Simulation summary

According to PBEsol, the (10-11) surface of Pt2Sn3 (R-3c) (11.1 Å film) (remark: doubtful) has a density of states within about 0.2 eV of the Fermi level of 0.547 states/eV per atom.

According to BEEF-vdW, monoclinic ZrFeCo2 (C2/m) has a density of states within about 0.4 eV of the Fermi level of 1.092 states/eV per atom, a spin polarisation near the Fermi level of -41.35 % and a largest spin moment on one atom of 2.351 μB.

At the r2SCAN level, Al at the Sn position (AlSn) (next to 1 Ge and 3 Sn) in trigonal Sn5Ge7 (P3) (1 in every 15 substituted) shows a substitution energy of 0.09 eV.

At the PBEsol level, rhombohedral Pb4SnS2Se3 (R-3m) shows a lowest optical phonon at the zone centre (negative if imaginary) of 34.00 cm⁻¹.

At the r2SCAN level, the (101) face of tetragonal HfVAu4 (P4/mmm) (6.4-Å-thick slab) shows a net moment of 0.00 μB per atom.

At the r2SCAN level, the (001) face of monazite-type SrSeO4 (3.5-Å-thick slab) shows an ionization potential of 7.47 eV.

According to PBEsol, the (0001) surface of Ag2Cu3 (R-3m) (10.7 Å film) has a work function of 4.61 eV.

At the HSE06 level, a (010) film of PtAg3 (about 8 Å thick ({110} on the underlying cubic axes)) shows a calculated band gap of 0.00 eV.

According to SOGGA, a neutral N-site vacancy (VN) (site 4 of 4) in monoclinic Al3N2P (Cm) (36-atom cell, chemical potentials of the pure elements) has a defect formation energy of 3.99 eV.

At the HSE06 level, the (010) face of monoclinic Pb4O2SBr2 (C2/m) (8.1-Å-thick slab) shows a calculated band gap of 2.88 eV.

At the r2SCAN level, a neutral Au-site vacancy (VAu) (site 1 of 7) in orthorhombic Pd3Au13 (Amm2) (supercell of 32 atoms) shows a mean outward shift of the defect site's first shell of neighbours of -0.057 Å and a largest shift of a host atom of 0.117 Å.

At the PBEsol level, TaVFe4 (F-43m) (remark: doubtful) shows a density of states within about 0.4 eV of the Fermi level of 1.380 states/eV per atom, a spin polarisation near the Fermi level of -3.55 % and a largest spin moment on one atom of 1.006 μB.

According to r2SCAN, the (100) face of tetragonal RhAg8 (I4/mmm) (8.5-Å-thick slab) (remark: doubtful) has a density of states within about 0.2 eV of the Fermi level of 0.291 states/eV per atom.

According to r2SCAN, the (110) face of tetragonal Ti2TaMo3 (P4mm) (8.9-Å-thick slab) has a mean distance to the nearest neighbour of 2.625 Å, a distance between the film's outermost nuclei of 6.710 Å and a shortest distance between two atoms of 2.550 Å.

At the BLYP level, a neutral Pt-site vacancy (VPt) (site 1 of 3) in orthorhombic Y2RhPt5 (Pbam) (supercell of 32 atoms) shows a density of states within about 0.4 eV of the Fermi level of 0.780 states/eV per atom.

When undoped MgSiAs2 (I-42d) is measured, the band gap is 1.83 eV. At the LDA level, Hf at the Mg position (HfMg) in chalcopyrite MgSiAs2 (1 in every 10 substituted) (remark: doubtful: the moment doesn't fit the electron count, so bands are partly filled on this k-mesh) shows a calculated widest gap near the Fermi level of 1.017 eV and a calculated gap between filled and empty levels of 0.000 eV.